Calculated properties

GGA-PBEsol predicts that La2O2Se (I4/mmm) (-0.5% biaxial strain in the (001) plane) has a cell volume per atom of 19.8 A^3/atom. In the lab, unstrained La2O2Se (P-3m1) shows a volume of 20.44 Å³/atom (diffraction).
r²SCAN predicts that HfMoSn2S8 (C2/m) (at 0.5 GPa) has a cell volume per atom of 22.8 A^3/atom.
r²SCAN gives TiPtAu$_{2}$ (P4/mmm) a cell volume per atom of 16.5 A^3/atom.
r2SCAN+D3(BJ) predicts that 1T-TaSe2 (P-3m1) (-1% uniaxial strain along [1-100]) has a cell volume per atom of 21.8 A^3/atom. In the lab, unstrained TaSe2 (P63/mmc) shows a volume of 21.67 Å³/atom (diffraction).
PET-OMat-S (machine-learned potential) predicts that PtNiCu2 (P4/mmm) has a cell volume per atom of 12.6 A^3/atom.
EAM (force field) predicts that Ni$_{2}$AuCu$_{3}$ (P4/mmm) (remark: doubtful: it relaxed to a cell whose proportions differ from the given one's by over 8%) has a cell volume per atom of 12.7 A^3/atom.
r2SCAN-L gives AgSn2 (R-3m) a cell volume per atom of 26.2 A^3/atom.
optB88-vdW predicts that RbAgHfF$_{6}$ (P312) has a cell volume per atom of 19.4 A^3/atom.
GGA-PBEsol predicts that NbVF$_{6}$ (I4/mmm) (+3% biaxial strain in the (001) plane) has a cell volume per atom of 16.6 A^3/atom.
GGA-PBEsol predicts that ordered Mg$_{0.25}$Zn$_{0.25}$Cd$_{0.5}$Te (Cm) has a cell volume per atom of 32.3 A^3/atom.
DFT-LDA gives Ba$_{2}$HfS$_{4}$ (I4/mmm) a cell volume per atom of 26.1 A^3/atom.
r2SCAN+rVV10 gives PtSnSeS$_{2}$ (C2/m) a cell volume per atom of 24.6 A^3/atom.
HSE predicts that CaYRu$_{2}$Si$_{2}$ (P4mm) has a cell volume per atom of 19.4 A^3/atom.
r²SCAN predicts that Hf$_{2}$CrIn (P4/mmm) (+2.4% uniaxial strain along [100]) has a cell volume per atom of 19.1 A^3/atom.
DFT-LDA gives ordered In$_{0.5}$Ga$_{0.5}$S (R3m) (-1% biaxial strain in the (0001) plane) a cell volume per atom of 22.4 A^3/atom.
PBEsol+D3(BJ) predicts that anti-Ruddlesden–Popper Ca$_{4}$Bi$_{2}$O has a cell volume per atom of 24.7 A^3/atom.
GGA-PBEsol predicts that Sc$_{3}$Co$_{2}$Zn (P4/mmm) has a cell volume per atom of 15.7 A^3/atom.
HSE06+D3 gives TlInCl$_{4}$Br$_{2}$ (P1) a cell volume per atom of 30.3 A^3/atom.
GGA-PBEsol predicts that TaCuGe (P63/mmc) has a cell volume per atom of 14.4 A^3/atom.
r²SCAN predicts that Co$_{3}$GaAl$_{2}$ (P4/mmm) has a cell volume per atom of 11.3 A^3/atom.
r²SCAN gives Mo$_{4}$ZnC$_{2}$P (P$\bar{6}$m2) a cell volume per atom of 13.0 A^3/atom.
r²SCAN gives D022 TaAl3 (I4/mmm) a cell volume per atom of 15.6 A^3/atom. When it is measured, the volume is 15.75 Å³/atom (293 K, diffraction).
MACE-MPA-0 (machine-learned potential) predicts that ordered Cd$_{0.5}$Mg$_{0.5}$S$_{0.5}$Se$_{0.5}$ (P3m1) has a cell volume per atom of 26.7 A^3/atom.
TM predicts that Mn$_{2}$Ga$_{2}$Ge (P$\bar{3}$m1) (remark: doubtful: the cell isn't fully relaxed) has a cell volume per atom of 14.5 A^3/atom.
HSE gives Ga3In2Bi5 (I-4m2) (+2.4% biaxial strain in the (100) plane) a cell volume per atom of 35.7 A^3/atom.
vdW-DF3-opt1 gives ordered ZnS$_{0.25}$Se$_{0.25}$Te$_{0.5}$ (I$\bar{4}$2m) a cell volume per atom of 24.4 A^3/atom.
GGA-PBEsol predicts that Li$_{3}$EuBi$_{2}$S$_{6}$ (C2/m) has a cell volume per atom of 20.6 A^3/atom.
optB88-vdW gives Rb$_{2}$PdF$_{3}$I (Amm2) a cell volume per atom of 23.2 A^3/atom.
GGA-PBEsol gives wurtzite AlP a cell volume per atom of 20.5 A^3/atom.
DFT-LDA predicts that ordered ZnS$_{0.25}$Se$_{0.75}$ (P$\bar{4}$3m) (at 2 GPa) has a cell volume per atom of 20.1 A^3/atom.
MACE-MPA-0 (machine-learned potential) predicts that ordered GaP$_{0.8}$Sb$_{0.2}$ (I$\bar{4}$m2) has a cell volume per atom of 22.4 A^3/atom.
GGA-PBEsol predicts that La$_{2}$CoRhSi$_{6}$ (Amm2) has a cell volume per atom of 17.0 A^3/atom.